Calculated properties

1. tetragonal Na2RaAs2 in I4/mmm: TM calculated highest occupied to lowest unoccupied eigenvalue gap 0.000 eV
2. triclinic trisilver arsenate in P-1, neutral vacant Ag site (VAg) (site 1 of 4), pure-element reservoirs, 32-atom supercell: MACE-MPA-0 (machine-learned potential) ΔE_f 0.24 eV
3. monoclinic SrAgVTe3 (100) in P21/m, 7.6 Å thin film: HSE06 hybrid DFT ionization potential 5.02 eV
4. monoclinic TiRuO3 (010) in P21/m, 11.0 Å thin film: HSE06 hybrid DFT electron affinity χ 3.05 eV
5. rhombohedral Cd4ZnSeTe4 in R3m: DFT (PBEsol) effective mass of electrons 0.05 mₑ
6. tetragonal RuAl2 in I4/mmm, As at the Ru position (AsRu), 1 out of 9: TPSS (remark: doubtful: it includes the strain energy of another functional's geometry) substitution energy 3.82 eV
7. tetragonal Pd4NiIn5 (110) in P4/mmm, 9.1 Å thin film: v2-sregTM vacuum work function 4.53 eV
8. monoclinic Sc2FeC2 in C2/m: HSE06 hybrid DFT density of states within about 0.4 eV of the Fermi energy 0.281 states/eV per atom, spin polarization ratio near the Fermi energy -16.26 %, highest spin moment of any atom 2.126 μB
9. ZrTiPdIn in P4mm, (110) surface, 6.4 Å film: MGGAC vacuum work function 4.17 eV
10. RhNi3, slab cut parallel to the (100) plane, t_film ≈ 8 Å, surface ∥ parent {0001}_hex: r2SCAN meta-GGA magnetic moment per atom 0.88 μB per atom
11. trigonal Co2AlSi2 in P-3m1, Mn at the Al position (MnAl), 1 out of 6: DFT (PBEsol) density of states within about 0.4 eV of the Fermi energy 0.372 states/eV per atom, spin polarization ratio near the Fermi energy 2.75 %, total magnetic moment per cell 3.618 μB, highest spin moment of any atom 2.915 μB
12. scheelite-type calcium molybdenum oxide (001) in I41/a, 8.5 Å thin film: HSE06@PBE calculated lowest direct bandgap 5.242 eV [lab value: bulk CaMoO4 (tetragonal scheelite, I41/a): band gap = 4.5 eV (single crystal, optical absorption)]
13. BaPdSn3, slab cut parallel to the (100) plane, t ≈ 10 Å, outermost Pd atoms replaced with Pt: SG4 vacuum work function 3.69 eV
14. 6R-tantalum disulphide, N at the S position (NS) (site 1 of 4), 1 out of 16: rVV10 (remark: doubtful: the cells may differ in a second way, such as a distortion that only some of them made, so their differences needn't come from the stated change) substitution energy 0.49 eV
15. tetragonal Ba2MgS2I2 in I4/mmm: r2SCAN meta-GGA hole effective mass (harmonic mean over directions) 0.878 mₑ
16. tetragonal YZn2Ga2 in P4/nmm: DFT (PBEsol) lowest ω_opt(Γ) (< 0 if imaginary) 62.13 1/cm